According to r²SCAN, the (112̄0) surface of Ag₂PdO₃ (space group P6₃cm, no. 185) has a surface energy per unit area of 0.82 J m-2.
At the PBEsol level, the (110) surface of Pb2SnTa4O13 (space group Cm) shows a surface energy per unit area of 0.96 J m-2.
According to r²SCAN, the (112) surface of CaMg₄HgSi (space group P4/mmm, no. 123) has a work function of 3.56 eV.
At the r²SCAN level, Cs₂MgCl₄ (space group Fd3̄m, no. 227) shows a net magnetization of 0.00 μB per atom.
According to r²SCAN, CaNiCo₂O₆ (space group Cm, no. 8) has an elastic shear modulus of 67 GPa and a Young modulus of 171 GPa.
When DyCo3B2 (P6/mmm) is measured, the saturation moment per atom is 1.573 μB (magnetization at 4.2 K up to 7 T). At the r²SCAN level, DyCo₃B₂ (space group P6/mmm, no. 191) (remark: 4f moments left out) shows a highest magnetic moment on any atom of 0.60 Bohr magnetons, a μ_0M_s of 0.00 T, an abs((N_↑ − N_↓)/(N_↑ + N_↓)) at EF of 0.00 % and a magnetic energy difference ΔE = E_other − EFM (lowest-energy other order) of -16 meV per magnetic atom.
At the r²SCAN level, SeS (space group P3₁21, no. 152) shows a bulk modulus of 12 GPa.
At the AMSET without the carriers' screening of phonons (r2SCAN's bands fitted to HSE06's, with spin-orbit coupling) level, AuAsTe (space group C2/c, no. 15) (temperature: 300, bands: hse06, carriers: holes, doping: 19) shows a hole POP scattering rate at 300 K (undoped crystal) of 2.9 per ps and a p-type Seebeck coefficient S (10¹⁹ cm⁻³, 300 K, AMSET) of 284 uV/K.
At the r²SCAN level, BC₂As (space group I4̄2d, no. 122) (temperature: 300, grain: 20) shows a κL along c at 300 K (r2SCAN-BTE) of 182.48 W/m·K.
According to r2SCAN+U, BaCu2Ge2O7 (space group Pnma) has an E_form of -1.85 eV/atom.
According to r2SCAN, of the electrons alone, at long wavelengths, NaNbO2 (space group P63/mmc) has a refractive index anisotropy (Δn) of 1.345 and an index of refraction (n) of 2.789.
According to r²SCAN, CaSc₄Rh₅ (space group P4/mmm, no. 123) has an E_form of -0.94 eV/atom.
At the HSE06 level, Tl₂SrTe₂ (space group P3̄m1, no. 164) shows an electron complexity factor (HSE06) of 1.9, a HSE06 conduction-band effective mass in the light-mass direction of 0.40 mₑ, a largest principal electron effective mass (HSE06) of 0.42 mₑ, a minimum vertical separation between the two lowest conduction bands near the CBM (HSE06) of 1.19 eV, an assured n-type complexity factor calculated with the HSE06 hybrid functional of 1.9 and an assured m*_DOS,e (HSE06) of 0.63 mₑ.
According to r2SCAN+rVV10, YAg₃Se₃ (space group R3̄, no. 148) has a cell volume per atom of 23.3 Å³ per atom.
At the r2SCANh level, La₈(N₃)N₄F₁₁ (space group C2/m, no. 12) shows an E_form of -3.11 eV/atom.
According to HSE06, NaYCd2S4 (space group P-3m1) has a calculated smallest valence-to-conduction band separation at the same k-point of 2.88 eV.